First-principles data

crystal; symmetry; theory; result; experimental value
CaLaSi2H2; Amm2, No. 38; DFT-r2SCAN; phonon-limited resistivity at 300 K 42.1 μΩ cm; -
K8Li6Be6GeF30; Pm-3, No. 200; r²SCAN+rVV10; magnetic moment 0.00 μB per atom; -
Th2Co2Sn; Immm, No. 71; DFT-r2SCAN; volume 22.0 Å³ per atom; -
SrPb2As2; R-3m, No. 166; r²SCAN+rVV10; "lowest optical vibration at Γ 45 cm⁻¹; highest vibration at Γ, without the longitudinal shift 181 cm⁻¹"; -
TlCa2AsTe4; Cmmm; r²SCAN+rVV10; volume 31.1 Å³ per atom; -
LiPt4Ga8; Pm-3m, No. 221; r²SCAN, from the optical spectrum; plasma energy of the free electrons 7.90 eV; -
rock-salt SnTe; Fm-3m; DFT-r2SCAN; volume 32.4 Å³ per atom; volume = 31.55 Å³/atom (diffraction)
B1 AgCl; -; DFT-HSE06; theoretical band gap 2.40 eV; band gap = 3.3 eV (face-centred cubic)